Calculated properties

We ran rigid-ion Morse (force field) on CaSrO2 in R-3m, no. 166 (P = 6 GPa) and found that its volume per atom is 14.4 A^3/atom.

When ReNbSi in P-62m, no. 189 is calculated with DFT (PBE), the volume per atom is 15.0 A^3/atom.

We ran SevenNet-l3i5 (machine-learned potential) on WNb2CN2 in Pm, no. 6 and found that its volume per atom is 11.6 A^3/atom.

When W4Se5Te3 in Pm is calculated with r2SCAN+D3(BJ), the volume per atom is 22.5 A^3/atom.

We ran DFT (PBE) on SiO2 in I41/amd (-1.6% uniaxial strain along [100]) and found that its volume per atom is 8.8 A^3/atom. As measured, unstrained SiO2 (P3121) has a volume of 12.62 Å³/atom (diffraction).

We ran DFT (r2SCAN) on Al4P3As in Amm2 (-1.2% uniaxial strain along [010]) and found that its volume per atom is 21.0 A^3/atom.

When In2Sc2YN5 in Immm, no. 71 (+0.8% equibiaxial strain in (001)) is calculated with DFT (PBE), the volume per atom is 13.0 A^3/atom.

We ran DFT (LDA) on MnCdTe2 in P-3m1, no. 164 and found that its volume per atom is 23.9 A^3/atom.

We ran DFT (PBE) on AgBaAs in P63/mmc, no. 194 and found that its volume per atom is 28.5 A^3/atom. Measurements on it find a volume of 27.32 Å³/atom (diffraction).

We ran DFT (LDA) on InBSb2 in P3m1, no. 156 and found that its volume per atom is 24.8 A^3/atom.

We ran DFT (PBE) on NbSrO3 in Imma, no. 74 and found that its volume per atom is 13.3 A^3/atom. Experiment gives NbSrO3 (Pnma) a volume of 13.07 Å³/atom (diffraction).

We ran DFT (PBEsol) on AlTi4N3 in P63/mmc, no. 194 and found that its volume per atom is 11.1 A^3/atom. In the lab, it shows a volume of 11.33 Å³/atom (diffraction).

We ran DFT (PBE) on TaNb5C2N4 in C2/m (-0.8% biaxial strain in the (010) plane) and found that its volume per atom is 10.9 A^3/atom.

We ran DFT (PBEsol) on Lu2Zn17 in R-3m (+2.4% biaxial strain in the (0001) plane) and found that its volume per atom is 15.5 A^3/atom. Measurements on unstrained Lu2Zn17 (R-3m) find a volume of 15.85 Å³/atom (diffraction).

When hexagonal CdSe is calculated with DFT (PBE), the volume per atom is 30.1 A^3/atom. As measured, it has a volume of 28.05 Å³/atom (diffraction).

When WTiSe5 in I4mm, no. 107 is calculated with PET-OMat-S (machine-learned potential), the volume per atom is 38.1 A^3/atom.

We ran PBE+D3(BJ) on SnZnO3 in R32, no. 155 and found that its volume per atom is 11.8 A^3/atom.

We ran DFT (LDA) on Ga4Pt in Fmmm, no. 69 (remark: doubtful: it relaxed to a cell whose proportions differ from the given one's by over 8%) and found that its volume per atom is 17.5 A^3/atom.

When AgCl in P63mc, no. 186 is calculated with DFT (PBEsol), the volume per atom is 25.4 A^3/atom. As measured, AgCl (Fm-3m) has a volume of 21.33 Å³/atom (diffraction).

When alpha-Ti in P63/mmc, no. 194 is calculated with DFT (PBE), the volume per atom is 17.3 A^3/atom. In the lab, it shows a volume of 17.66 Å³/atom (diffraction).

We ran DFT (PBE) on GeSiO4 in P21, no. 4 and found that its volume per atom is 15.4 A^3/atom.

When rock-salt PbSe in Fm-3m is calculated with DFT (r2SCAN), the volume per atom is 29.4 A^3/atom. As measured, PbSe (Fm-3m) has a volume of 28.45 Å³/atom (120 K, diffraction).

When VHfS4 in P-3m1, no. 164 is calculated with PBE+D3(BJ), the volume per atom is 18.9 A^3/atom.

When Ge5Si11 in Pm (-2% biaxial strain in the (010) plane) is calculated with PET-OMAD-S (machine-learned potential), the volume per atom is 20.2 A^3/atom.

When KAlF4 in Cmmm is calculated with SevenNet-0+D3(BJ) (machine-learned potential), the volume per atom is 14.7 A^3/atom. Experiment gives KAlF4 (P4/mbm) a volume of 13.06 Å³/atom (diffraction).

We ran DFT (PBEsol) on Nb2LiNaO6 in R3, no. 146 (uniaxially strained by +1% along [0001]) and found that its volume per atom is 11.4 A^3/atom.

We ran MACE-MPA-0 (machine-learned potential) on matlockite-type SrFCl in P4/nmm, no. 129 and found that its volume per atom is 20.4 A^3/atom. When it is measured, the volume is 19.74 Å³/atom (diffraction).

We ran GFN1-xTB (tight binding) on Si2GeN4 in P1 and found that its volume per atom is 11.9 A^3/atom.

When TaVO4 in Cmmm, no. 65 (uniaxially strained by +1.2% along [001]) is calculated with DFT (PBE), the volume per atom is 11.3 A^3/atom.

We ran DFT (r2SCAN) on Hf2SrBaO6 in Pmm2, no. 25 and found that its volume per atom is 14.3 A^3/atom.

When TiZrO4 in P-4m2, no. 115 (P = 6 GPa) is calculated with SevenNet-0 (machine-learned potential), the volume per atom is 10.5 A^3/atom.

When Hf2InLiO6 in Pmm2, no. 25 is calculated with DFT (PBEsol), the volume per atom is 14.0 A^3/atom.